crystal  space group  case  observed  functional  remark  result
alpha-MnS  -  -  ordered moment 5 μB (α, for Mn, 4.2 K)  r2SCAN  not the ground state  density of states N(E) averaged over approximately E$_F$ ± 0.2 eV 0.106 states/eV per atom; spin polarization ratio near the Fermi energy 26.50 %; maximum spin magnetic moment on a single atom 4.457 Bohr magnetons
rhombohedral C1 N4 Nb2 Ti3  R3m  [0001] axis strained by +2%, remaining dimensions unchanged  -  PBEsol  -  density of states N(E) averaged over approximately E$_F$ ± 0.2 eV 0.359 states/eV per atom; ΔE vs. the undeformed cell 5.901 meV/atom; uniaxial stress (+ tensile, − compressive) 9.807 GPa
hexagonal Fe1 Hf6 S1 Te1  P-6  -  -  LAK  -  density of states N(E) averaged over approximately E$_F$ ± 0.2 eV 0.577 states/eV per atom
cubic Co1 La2 O6 Ti1  Fm-3m  at 16 gigapascals  Co1 La2 O6 Ti1 (P21/c) at ambient pressure: ordered moment 2.88 μB (for Co, 1.5 K, neutron powder diffraction)  TPSS  -  density of states N(E) averaged over approximately E$_F$ ± 0.2 eV 0.216 states/eV per atom; spin polarization ratio near the Fermi energy 96.72 %; maximum spin magnetic moment on a single atom 0.880 Bohr magnetons